monoclinic barium magnesium disilicate was studied in r2SCAN, Reuss's bound at 300 K, where its r2SCAN-calculated K_Reuss at 300 K equals 77.4 GPa. Experiment gives Ba2MgSi2O7 (C2/c) a bulk modulus of 85 GPa (high-pressure synchrotron X-ray diffraction).